DFT results

We ran r²SCAN on monoclinic CaSn2F6 in No. 15 (at 300 K) and found that its median free path (heat carriers) is 9.3 nm, its median speed (heat carriers) is 1.7 km/s and its median lifetime (heat carriers) is 5.0 ps. We ran r2SCAN + spin-orbit coupling on hole-type charge carriers in triclinic Rb2Mg(H2P2O7)2·2H2O in No. 2 (remark: The holes are so heavy that they may hop rather than move in bands, which the calculation assumes) and found that its Seebeck coefficient at 300 K (doping 1e+18 per cm³) is 782 μV/K, its Seebeck coefficient at 300 K (doping 1e+19 per cm³) is 583 μV/K, its Seebeck coefficient at 300 K (doping 1e+20 per cm³) is 385 μV/K and its Seebeck coefficient at 300 K (doping 1e+21 per cm³) is 184 μV/K. We ran HSE06 + spin-orbit coupling on free carriers (electrons) in rhombohedral K2Cd(SeO3)2 in No. 166 and found that its Seebeck coefficient at 600 K (doping 1e+18 per cm³) is -611 μV/K, its Seebeck coefficient at 600 K (doping 1e+19 per cm³) is -415 μV/K, its Seebeck coefficient at 600 K (doping 1e+20 per cm³) is -242 μV/K and its Seebeck coefficient at 600 K (doping 1e+21 per cm³) is -139 μV/K. When c-boron nitride is calculated with r²SCAN, the strongest Raman line is 1044 cm-1, the strongest Raman line percent of area is 100, the strongest Raman line efficiency is 72 ×10⁻⁹ per cm per sr, the total Raman efficiency is 72 ×10⁻⁹ per cm per sr and the mean electronic permittivity is 4.45. As measured, it has an electronic permittivity of 4.5. When free carriers (electrons) in trigonal Sc2TeO6 (scandium tellurate) in No. 150 is calculated with HSE06 + spin-orbit coupling, the Seebeck coefficient at 600 K (doping 1e+18 per cm³) is -574 μV/K, the Seebeck coefficient at 600 K (doping 1e+19 per cm³) is -376 μV/K, the Seebeck coefficient at 600 K (doping 1e+20 per cm³) is -189 μV/K and the Seebeck coefficient at 600 K (doping 1e+21 per cm³) is -64 μV/K. When hole-type charge carriers in tetragonal Al2SbP in No. 122 is calculated with r2SCAN + spin-orbit coupling, the highest power factor over relaxation time (with a coefficient of at least 100 microvolt per K, 300 K) is 11 ×10¹⁰ W/(m K² s). We ran HSE06 + spin-orbit coupling on MgHfNi2Bi2 in I-42d and found that its undoped Seebeck coefficient (300 K) is 118 μV/K, its undoped Seebeck coefficient (600 K) is 43 μV/K and its undoped Seebeck coefficient (900 K) is 23 μV/K. We ran r²SCAN on In3O3N in R-3m (at 600 K) and found that its frequency below which heat is carried (50%) is 54 cm-1 and its frequency below which heat is carried (90%) is 127 cm-1. We ran r²SCAN on rhombohedral CuGePS in No. 160 (remark: without LO-TO splitting) and found that its highest zone-center phonon is 408 cm⁻¹. When MgAgAs-type ErNiSb is calculated with r2SCAN + spin-orbit coupling (remark: The undoped crystal's own electrons and holes change the coefficient by 10 μV/K or more up to 10¹⁹ per cm³ at 600 K and up to 10²⁰ at 900 K, and the second set's often at heavier doping and lower temperature too. Those values hang on the gap, and on giving electrons and holes the same relaxation time. In the DFT code and without spin-orbit coupling, HSE06 gives these bands a gap of 0.42 eV), the undoped carriers of each sign (300 K) is 3.3e+16 per cm³, the undoped carriers of each sign (600 K) is 3.4e+18 per cm³ and the undoped carriers of each sign (900 K) is 2.1e+19 per cm³. When AgSbTe2 in R-3m is calculated with HSE06 + spin-orbit coupling, the undoped Seebeck coefficient with scattering by density of states (300 K) is -34 μV/K, the undoped Seebeck coefficient with scattering by density of states (600 K) is -45 μV/K and the undoped Seebeck coefficient with scattering by density of states (900 K) is -44 μV/K. We ran r2SCAN+U on FeSO4·2H2O in Pccn (remark: has imaginary modes) and found that its most imaginary phonon frequency is -214 cm-1, its highest phonon frequency is 3776 cm-1 and its highest longitudinal phonon frequency at gamma is 3776 cm-1. When rhombohedral Mg2CoF6 in No. 146 (at 600 K) is calculated with r2SCAN+U, the frequency below which heat is carried (50%) is 64 cm-1 and the frequency below which heat is carried (90%) is 202 cm-1. When monoclinic Ba2NbN3 in No. 15 (at 600 K) is calculated with r²SCAN, the median free path (heat carriers) is 8.1 nm, the median speed (heat carriers) is 2.2 km/s and the median lifetime (heat carriers) is 4.0 ps. We ran r2SCAN and r2SCAN+rVV10 on monoclinic CaGeSe2 in No. 6 (remark: signs depend on the cell's orientation) and found that its Pockels coefficient (r42) is 2.46 pm/V, its Pockels coefficient (r23) is -1.38 pm/V, its Pockels coefficient (r51) is -0.46 pm/V and its Pockels coefficient (r53) is -0.35 pm/V. When triclinic BiInTa2O8 in No. 2 (at 300 K) is calculated with r²SCAN, the lattice thermal conductivity within one 100 nm grain (a) is 1.9 W/(m K), the lattice thermal conductivity within one 100 nm grain (b) is 1.9 W/(m K) and the lattice thermal conductivity within one 100 nm grain (c) is 1.9 W/(m K). We ran r2SCAN + spin-orbit coupling on Ba4Sn2O in P21/m (remark: The undoped crystal's own electrons and holes change the coefficient by 10 μV/K or more up to 10²⁰ per cm³ at 300 K, up to 10²⁰ at 600 K and up to 10²⁰ at 900 K, and the second set's often at heavier doping and lower temperature too. Those values, of which some even have their sign reversed, hang on the overlap, and on giving electrons and holes the same relaxation time. r2SCAN can close a real gap. HSE06 gives these bands no gap) and found that its undoped Seebeck coefficient (300 K) is -17 μV/K, its undoped Seebeck coefficient (600 K) is -20 μV/K and its undoped Seebeck coefficient (900 K) is -22 μV/K. We ran r2SCAN+U on ramsdellite manganese(IV) oxide (at 600 K) and found that its lattice thermal conductivity within one 100 nm grain (a) is 12 W/(m K), its lattice thermal conductivity within one 100 nm grain (b) is 33 W/(m K) and its lattice thermal conductivity within one 100 nm grain (c) is 9.0 W/(m K). We ran HSE06 + spin-orbit coupling on hole-type charge carriers in cubic PbS2 (lead disulfide) in No. 205 and found that its Seebeck coefficient at 600 K (doping 1e+18 per cm³) is 496 μV/K, its Seebeck coefficient at 600 K (doping 1e+19 per cm³) is 302 μV/K and its Seebeck coefficient at 600 K (doping 1e+20 per cm³) is 139 μV/K. When β-elemental tin is calculated with r²SCAN, the rms displacement along one axis at 298 K (Sn) is 0.133 Å. We ran r2SCAN + spin-orbit coupling on electrons in vacancy-ordered double perovskite Cs2TeCl6 in Fm-3m and found that its Seebeck coefficient at 600 K (doping 1e+18 per cm³) is -683 μV/K, its Seebeck coefficient at 600 K (doping 1e+19 per cm³) is -485 μV/K, its Seebeck coefficient at 600 K (doping 1e+20 per cm³) is -289 μV/K and its Seebeck coefficient at 600 K (doping 1e+21 per cm³) is -105 μV/K. When CaGa2GeO6 in C2/c is calculated with HSE06, the electronic permittivity is 3.05, the refractive index is 1.75, the birefringence is 0.032, the reflectance below the gap is 0.074 and the electronic polarisability is 12.6 Å³ per formula unit. We ran r2SCAN+U on CrSnO4 in C2/m and found that its mean phonon frequency is 399 cm-1, its Debye temperature of the mean phonon frequency is 765 K, its widest phonon gap is 0 cm-1, its zero point energy is 74.2 meV/atom and its isochoric specific heat at 298 K is 0.464 J/(g K). When trigonal SrMg2S3 in No. 164 is calculated with r²SCAN, the mean on site force constant (Sr) is 109 N/m, the mean on site force constant (Mg) is 61 N/m and the mean on site force constant (S) is 97 N/m.